Simulation summary

| Crystal | Space group | System | Method | Remark | Result | experiment |
|---|---|---|---|---|---|---|
| InScO3 | R-3c, #167 | - | SevenNet-0 (machine-learned potential) | - | B_0 145 GPa | - |
| NbMoGe2Si2 | F222, #22 | uniaxial [100] strain of -2.25% | PBEsol | - | D(E) averaged from about 0.2 eV below to about 0.2 eV above E_F 0.438 states/eV per atom | - |
| YInN2 | P2_1/m, #11 | - | PBEsol | - | density ρ 7.131 g cm⁻³; mean nearest-neighbour (NN) spacing 2.326 angstrom; lattice parameter a 6.662 angstrom; unit cell dimension b 4.798 angstrom; c 7.519 angstrom; β (conventional cell) 116.1 ° | - |
| CdZrO3 | R3c, #161 | +1% (10-10) biaxial strain | HSE06@PBE | - | theoretical bandgap energy 4.10 eV | - |
| cristobalite-type BPO4 | I-4, #82 | uniaxial [100] strain of +0.5% | MACE-MPA-0 (machine-learned potential) | - | elastic strain energy 0.105 meV/atom; uniaxial stress σ (positive in tension) 0.615 GPa | - |
| Cs2CuF6 | Fm-3m | -1.5% biaxial strain in the (001) plane | PW91 | - | atomic volume 20.0 Å³/atom | unstrained Cs2CuF6 (Fm-3m): volume 19.41 Å³/atom (diffraction) |
| MgZnO2 | C2/m, #12 | - | PBE+D3(BJ) | - | atomic volume 12.7 Å³/atom | - |
| MgAl2S2Se2 | R-3m | -2.4% biaxial strain in the (0001) plane, other dimensions held | PBE+D3(BJ) | without LO-TO splitting | maximum zone-center phonon frequency (no LO-TO splitting) 590 cm-1 | - |
| ScAlN2 | P4/mmm, #123 | -1.2% (100) biaxial strain | GW (G₀W₀@LDA) | - | theoretical bandgap energy 1.59 eV | - |
| CrS2 | Fd-3m, #227 | +1.5% (001) biaxial strain | PBEsol | - | density ρ 3.780 g cm⁻³; mean nearest-neighbour (NN) spacing 2.315 angstrom; minimum distance from S to its nearest neighbors 2.315 angstrom; distance from S to its farthest first-shell neighbor 2.328 angstrom; relative change in the (001) interplanar spacing -1.487 % | - |
| HfZrGe2S8 | P2, #3 | - | PBEsol | doubtful: it includes the strain energy of another functional's geometry | ΔE_f -0.76 eV per atom | - |
| ZnSiN2 | P-6m2, #187 | - | PBE+D3(BJ) | without LO-TO splitting | maximum zone-center phonon frequency (no LO-TO splitting) 720 cm-1 | - |
| Fe2CoNi | P4/mmm, #123 | external pressure of 2.5 GPa | PBEsol | - | lattice parameter a 2.874 angstrom; c 15.76 angstrom; density ρ 8.773 g cm⁻³; mean nearest-neighbour (NN) spacing 2.416 angstrom; minimum distance from Fe to its nearest neighbors 2.404 angstrom; distance from Fe to its farthest first-shell neighbor 2.874 angstrom | - |
| NaFe2O3 | P-3m1, #164 | uniaxial [1-100] strain of +0.75% | PBE | not the ground state | magnetic moment 1.50 Bohr magnetons per atom | - |
| In4BAlAs5P | Cm, #8 | - | PBE | - | ΔE_f -0.11 eV per atom | - |
| TaCoCr | P3m1, #156 | - | AM05 | doubtful: it includes the strain energy of another functional's geometry | ΔE_f 0.24 eV per atom | - |
| WMoO4 | - | atomically thin sheet | PBEsol | - | mean nearest-neighbour (NN) spacing 2.025 angstrom; separation of the outermost nuclei along the surface normal 2.451 angstrom; lattice parameter a 2.808 angstrom; unit cell dimension b 4.864 angstrom; average nearest-neighbor distance at the 3-coordinate O site 2.032 angstrom | - |
| CaLaPd4Ge4 | C2/m, #12 | uniaxial [010] strain of -1.5% | PET-OMat-S (machine-learned potential) | - | elastic strain energy 1.300 meV/atom; uniaxial stress σ (positive in tension) -1.288 GPa | - |
| Ag2ZnSnS4 | I-42m, #121 | - | PBE0@PBE | - | theoretical minimum direct band gap 2.013 eV | - |
| BaCaTiNbO6 | P4mm | at 15 GPa | AM05 | - | N(E_F) 0.189 states/eV per atom | - |
| CdZn3S3Se | R3m, #160 | - | SevenNet-0 (machine-learned potential) | without LO-TO splitting | maximum zone-center phonon frequency (no LO-TO splitting) 277 cm-1 | - |
| WSTe | - | atomically thin sheet, in-plane ε_xx = ε_yy = -0.5% | PBE | - | mean nearest-neighbour (NN) spacing 2.535 angstrom; separation of the outermost nuclei along the surface normal 3.406 angstrom; minimum distance from W to its nearest neighbors 2.440 angstrom; distance from W to its farthest first-shell neighbor 2.725 angstrom | - |
| GeSb2Se2Te2 | - | atomically thin sheet, in-plane ε_xx = ε_yy = +1.2% | PBE | doubtful | electron affinity χ 4.17 eV | - |
| NbSe2 | - | atomically thin sheet | PBEsol | - | D(E) averaged from about 0.2 eV below to about 0.2 eV above E_F 0.869 states/eV per atom | - |